Mo3S4 in R-3, at 6 GPa / DFT-PBEsol / volume 17.5 Å³/atom; vs expt.: Mo3S4 (R-3) at ambient pressure: volume 18.99 Å³/atom (diffraction)
orthorhombic In2GaAlSb4 in Amm2, -0.5% (001) biaxial strain / DFT-PBEsol / volume 31.6 Å³/atom
monoclinic NiGe2 in C2/m, -1.5% strain applied along the [100] axis / DFT (r2SCAN) / volume 14.9 Å³/atom
orthorhombic CdP2 in Pna2_1, at a pressure of 2 GPa / DFT (r2SCAN) / volume 22.7 Å³/atom; vs expt.: CdP2 (Pna21) at ambient pressure: volume 23.07 Å³/atom (diffraction)
tetragonal CdZn3O4 in P-4m2 / DFT (r2SCAN) / volume 12.9 Å³/atom
rock salt InAs in Fm-3m / SevenNet-0 (machine-learned potential) / volume 23.8 Å³/atom; vs expt.: InAs (F-43m): volume 27.79 Å³/atom (diffraction)
cubic Ir2ZnAl in Fm-3m / GAM / volume 13.7 Å³/atom
cubic Ba2HfNbO6 in Fm-3m / DFT-PBEsol / volume 13.9 Å³/atom
RhPd4Zn5 in P4/mmm, +1% uniaxial strain along [001] / vdW-DF2 / volume 15.8 Å³/atom
tetragonal SrSb4O6Br2 in I4/mmm, -1.5% (001) biaxial strain / SevenNet-l3i5+D3(BJ) (machine-learned potential) / volume 17.4 Å³/atom
monoclinic TlSeO2F in P2_1/m / DFT (r2SCAN) / volume 19.6 Å³/atom
trigonal RhAgCuAl5 in P3m1 / OFR2 / volume 15.3 Å³/atom
trigonal CoNi3Sn2 in P-3m1, -3.6% (0001) biaxial strain / DFT-PBEsol / volume 12.7 Å³/atom
tetragonal GeBi2Te4 in I-4m2 / SevenNet-l3i5 (machine-learned potential) / volume 34.2 Å³/atom; vs expt.: GeBi2Te4 (R-3m): volume 29.61 Å³/atom (diffraction)
Mn4Pd8MgGaBi2 in C2/m / HISS / volume 16.7 Å³/atom
Al2InAs3 in Cmc21 / DFT-PBEsol / volume 24.5 Å³/atom